WMo$_2$Si$_6$ in C222, #21 by PET-OMAD-S+D3(BJ) (machine-learned potential) -> K$_0$ 223 GPa
Pt$_2$InAs in Pmn2$_1$, #31 by LDA -> K$_0$ 161 GPa
NdMn$_6$Si$_5$Ge in P6mm, #183 by MACE-MPA-0 (machine-learned potential) -> K$_0$ 116 GPa
Cd3ZnTe2S2 in Cmm2 by PET-MAD-S 1.6+D3(BJ) (machine-learned potential) -> K$_0$ 52 GPa
Ta$_8$CoNi$_3$ in P422, #89 by EAM (force field) -> K$_0$ 164 GPa
Sn$_4$As$_3$P in Pm$\bar{3}$m, #221 by PET-OMAD-S (machine-learned potential) -> K$_0$ 74 GPa
Al$_4$SiO$_8$ in C2/m, #12 by MACE-MPA-0 (machine-learned potential) -> K$_0$ 187 GPa; vs experiment: Al4SiO8 (mullite, Pbam): bulk modulus 166.5 GPa (single crystal, 298 K, derived from single-crystal elastic constants, resonant ultrasound spectroscopy)
cubic ScN by MS2 -> K$_0$ 219 GPa; vs experiment: bulk modulus 221 GPa (powder, synchrotron XRD in a diamond anvil cell to 53.9 GPa)
Al4PAs2Sb in R3m by SevenNet-0 (machine-learned potential) -> K$_0$ 65 GPa
ZrSnS4 in P2/m by PET-OMat-S+D3(BJ) (machine-learned potential) -> K$_0$ 40 GPa
Zn$_5$HgS$_6$ in Pm, #6 by Stillinger-Weber (force field) -> K$_0$ 83 GPa
Mo$_4$Re in C2/m, #12 by MACE-MPA-0 (machine-learned potential) -> K$_0$ 309 GPa